First-principles data

- triclinic C24H18N6 (P-1), under biaxial strain of +2.4% in the (010) plane: HSE06+D3 atomic volume 10.2 Å3/atom [measured: unstrained C24H18N6 (P-1): volume = 10.20 Å³/atom (298 K, diffraction)]
- tetragonal W-Ru-Co compound W4Ru3Co (I4/mmm): SevenNet-0 (machine-learned potential) atomic volume 14.7 Å3/atom
- trigonal Cs2PdTeO6 (P-3m1): r²SCAN-L atomic volume 19.1 Å3/atom
- hexagonal tantalum niobium carbide (TaNbC2) (P-6m2), at 10 GPa: r²SCAN atomic volume 10.8 Å3/atom
- trigonal Co-Pt compound Co3Pt2 (P-3m1): EAM (force field) atomic volume 12.9 Å3/atom
- orthorhombic In7P3As3Sb (Imm2): r²SCAN atomic volume 28.2 Å3/atom
- monoclinic Cd3Mg3S2Te4 (Pm): PET-OMat-S+D3(BJ) (machine-learned potential) atomic volume 30.1 Å3/atom
- AuIn2 (Pnma), +2% biaxial strain in the (010) plane: PBEsol atomic volume 22.2 Å3/atom [measured: unstrained AuIn2 (Fm-3m): volume = 22.91 Å³/atom (diffraction)]
- tetragonal Pt-Ni-Au compound PtNi6Au (P4/mmm), under biaxial strain of -2.25% in the (001) plane: SevenNet-0 (machine-learned potential) atomic volume 12.3 Å3/atom
- Au2AsPSe8 (P-4): MACE-MPA-0 (machine-learned potential) (remark: doubtful: it relaxed to a cell whose proportions differ from the given one's by over 8%) atomic volume 27.6 Å3/atom
- LuCo2Ni (P4/mmm): PBEsol atomic volume 13.2 Å3/atom
- hexagonal Y-Fe-Bi compound Y6FeBi2 (P-62m): vdW-DF2 atomic volume 29.8 Å3/atom